HSE12 predicts that the (001) surface of CsC2N5 (space group C2/c) (12.0 Å film) has a calculated band-gap energy of 6.1 eV.
HSE06 predicts that nitrogen-site silicon in tetragonal In4NAs3 (space group No. 115) (1 in every 4 substituted) (remark: doubtful: it includes the strain energy of another functional's geometry) has a substitution energy of 0.0 eV.
HSE03 gives a neutral H interstitial in ZrTa2 (space group Fd-3m) (24-atom cell) a density of states within about 0.4 eV of the Fermi energy of 1.548 states/eV per atom.
SevenNet-l3i5 (machine-learned potential) predicts that the neutral tantalum vacancy in orthorhombic TaNbW2 (space group No. 47) (32-atom host supercell, chemical potentials taken from the elemental phases) has an E_form of 2.6 eV.
GW (G0W0@r2SCAN) predicts that orthorhombic Ba2ZnS3 (space group No. 62) has a calculated widest DOS gap near the Fermi level EF of 3.177 eV and a calculated HOMO-LUMO gap of 3.177 eV. When it is measured, the band gap is 3.18 eV (powder, optical absorption spectrum).
DD-r2SCANH predicts that a neutral Te-on-S antisite in Cd4SSeTe2 (space group Amm2) (32-atom cell) has a calculated widest DOS gap near the Fermi level EF of 1.718 eV and a calculated HOMO-LUMO gap of 1.718 eV.
r2SCAN+D3(BJ)-ATM predicts that a (001)-oriented surface of monoclinic Al2V2O7 (space group No. 15) (4.8 Å thick layer) has a surface energy of 1.6 J m-2.
B1WC predicts that monoclinic Sb2Se5 (antimony pentaselenide) (space group No. 12) has a calculated band-gap energy of 1.4 eV.